Calculated properties

Formula	Symmetry	System	Method	Remark	Result	experimental value
AlGaSc2S5O	Cm	-	MACE-MPA-0 (machine-learned potential)	-	lowest optical phonon at the zone centre (negative if imaginary) -136.0 cm⁻¹	-
W4PBr	P4mm	-	r2SCAN+rVV10	-	density of states within about 0.2 eV of the Fermi level 0.640 states/eV per atom	-
Ti2Co3Si4	P-3m1	-	r2SCAN meta-GGA	doubtful: it includes the strain energy of another functional's geometry	formation energy -0.35 eV/atom	-
ordered GeS0.5Se0.5	-	nanosheet	DFT (PBEsol)	doubtful	mean electron effective mass 0.20 m_e	-
thallium bismuth disulfide (TlBiS2)	R-3m	-2.4% uniaxial strain along [11-20]	DFT-LDA	-	energy relative to the unstrained cell 2.709 meV/atom; uniaxial stress, positive in tension -1.423 GPa	-
InCuS	Pma2	-	rVV10	-	formation energy -0.19 eV/atom	-
Ti2BaSrO6	Amm2	-	SevenNet-0+D3(BJ) (machine-learned potential)	-	formation energy -3.25 eV/atom	-
K3NaCrCl6	R-3m	-	r2SCAN meta-GGA	-	formation energy -1.91 eV/atom	-
AlGaLa2O6	R-3	-	SevenNet-0+D3(BJ) (machine-learned potential)	without LO-TO splitting	highest zone-center phonon frequency 714 cm-1	-
thallium hexachlorostannate (Tl2SnCl6)	Fm-3m	-1.2% biaxial strain in the (001) plane	DFT (PBEsol)	-	volume 26.5 Å³/atom	unstrained Tl2SnCl6 (Fm-3m): volume = 27.53 Å³/atom (diffraction)
PtZrHfSe6	P3m1	-	PBE+D3(BJ)	-	formation energy -1.01 eV/atom	-
Sn2Co3PtSi2	Pm	-	r2SCAN meta-GGA	-	volume 15.0 Å³/atom	-
β-trisilicon tetranitride	-	-1% biaxial strain in the (0001) plane	DFT (PBEsol)	-	hole mass (harmonic mean over directions) 0.970 m_e; energy relative to the unstrained cell 3.756 meV/atom; mean in-plane stress, positive in tension -5.620 GPa	-
molybdenum(IV) selenide (MoSe2)	-	nanosheet, +0.75% biaxial strain in its plane	PET-OMat-S+D3(BJ) (machine-learned potential)	-	energy relative to the unstrained cell 1.442 meV/atom; mean in-plane stress, positive in tension 0.979 N/m	-
CuAg2Co	P-6m2	-	r2SCAN meta-GGA	-	density of states within about 0.2 eV of the Fermi level 0.431 states/eV per atom; mean Fermi velocity 6.510 10⁵ m/s; spin polarisation near the Fermi level -37.54 %; largest spin moment on one atom 2.098 μB	-
ZnHgMgO3	P3m1	-	DFT (PBEsol)	-	shear modulus (Hill average) 26.04 GPa; Young's modulus (Hill average) 72.58 GPa; elastic constant C11 146.4 GPa; elastic constant C12 91.39 GPa; elastic constant C13 84.18 GPa; elastic constant C33 225.2 GPa	-